Calculated properties

Bi2Ti3HfP2 (P3m1) | BEEF-vdW (remark: doubtful: it includes the strain energy of another functional's geometry) | ΔH_f: -0.71 eV/atom
6H-RuBaO3 (P63/mmc) | DFT (r2SCAN) | ΔH_f: -2.01 eV/atom
Hf2ZrTiPd4Ge8 (I4mm) | DFT (r2SCAN) | ΔH_f: -0.52 eV/atom
SnMgSi2O6 (C2/c) | SevenNet-l3i5 (machine-learned potential) | ΔH_f: -2.42 eV/atom
Al8AgCuAu6La4 (I-42m) | GAM | ΔH_f: -0.20 eV/atom
Au4La (I4/mmm) | PET-MAD-S 1.6 (machine-learned potential) | ΔH_f: -0.60 eV/atom
SmB2C2 (P4/mbm) | vdW-DF2 (remark: doubtful: it includes the strain energy of another functional's geometry) | ΔH_f: -0.52 eV/atom
HPbOI (Pnma) | r2SCAN+rVV10 (remark: doubtful: it includes the strain energy of another functional's geometry) | ΔH_f: -1.17 eV/atom
CdBiO3 (R3) | TM | ΔH_f: -1.15 eV/atom
HgZn2S3 (Cmc21) | DFT (r2SCAN) | ΔH_f: -0.74 eV/atom
Pb4AtI7 (Cm) | rVV10 | ΔH_f: -0.96 eV/atom
GaZnBa (Pnma) | r2SCAN+D4+SOC (remark: doubtful: it includes the strain energy of another functional's geometry) | ΔH_f: -0.34 eV/atom
V3TeSe5 (Cm) | rev-vdW-DF2 | ΔH_f: -0.67 eV/atom
ZrAg3NaSeS3 (R3m) | DFT (r2SCAN) | ΔH_f: -0.89 eV/atom
TaGaO4 (I41md) | MACE-MPA-0 (machine-learned potential) | ΔH_f: -2.57 eV/atom
CaSi2O5 (P-1) | MS1 (remark: doubtful: it includes the strain energy of another functional's geometry) | ΔH_f: -2.96 eV/atom; vs experiment: formation enthalpy = -2483 kJ/mol (by high-temperature oxide melt calorimetry)
β-RuP4 (P-1) | DFT (r2SCAN) | ΔH_f: -0.53 eV/atom
Hg4BeSe3TeS (C2) | PET-OMAD-S (machine-learned potential) | ΔH_f: -0.25 eV/atom
TiGa2F8 (C2/m) | DFT-LDA (remark: doubtful: it includes the strain energy of another functional's geometry) | ΔH_f: -3.07 eV/atom
Sn3Si5C6Ge2 (R3m) | r2SCAN+SOC (remark: doubtful: it includes the strain energy of another functional's geometry) | ΔH_f: 0.37 eV/atom
Ga2Te5 (I4/m) | PET-MAD-S 1.6+D3(BJ) (machine-learned potential) | ΔH_f: -0.30 eV/atom
Zn3Hg2Se3STe (Pm) | OFR2 (remark: doubtful: it includes the strain energy of another functional's geometry) | ΔH_f: -0.46 eV/atom
AlZn3Pt4Sr2 (P-4m2) | vdW-DF3-opt2 (remark: doubtful: it includes the strain energy of another functional's geometry) | ΔH_f: -0.76 eV/atom
GaAlAg2STe3 (P1) | hybrid DFT (HSE06) | ΔH_f: -0.51 eV/atom
TlCd2AgS4 (I-42m) | SOGGA | ΔH_f: -0.35 eV/atom
Mg2GeSe4 (I-42m) | WC (remark: doubtful: it includes the strain energy of another functional's geometry) | ΔH_f: -0.77 eV/atom
AuPtCa2 (P21/m) | hybrid DFT (HSE06) (remark: doubtful: it includes the strain energy of another functional's geometry) | ΔH_f: -0.86 eV/atom
Mo3NbS4Se4 (Cm), free-standing 2D crystal, layer number N = 1 | HSE06+D3(BJ) (remark: doubtful: it includes the strain energy of another functional's geometry) | ΔH_f: -0.79 eV/atom
Cd3MgTe2Se2 (Cmm2) | DFT-LDA | ΔH_f: -0.58 eV/atom
CdAg2SiS3Te (Cm) | DFT (PBEsol) | ΔH_f: -0.36 eV/atom
V2WMo2 (R-3m) | SCAN+rVV10 (remark: doubtful: it includes the strain energy of another functional's geometry) | ΔH_f: -0.14 eV/atom
AlGaInScO6 (R3) | DFT (PBEsol) | ΔH_f: -2.51 eV/atom